First-principles data

1. Ag4WO4 in I4/mmm, (001) surface, 7.3 Å film: revTPSS E_vac − E_CBM 4.85 eV
2. CaCuP (11-20) in P63/mmc, 4.0 Å film: optB88-vdW E_vac − E_CBM 2.60 eV
3. MgZn3S3Se in Cm, (010) surface, 3.9 Å film: TPSS E_vac − E_CBM 2.94 eV
4. hexagonal molybdenum ditelluride, sheet, 1 layer: rSCAN E_vac − E_CBM 3.90 eV; vs experiment: MoTe2 (P63/mmc): electron affinity 4.14 eV (film, 5.6 nm, UPS valence edge combined with the Tauc gap)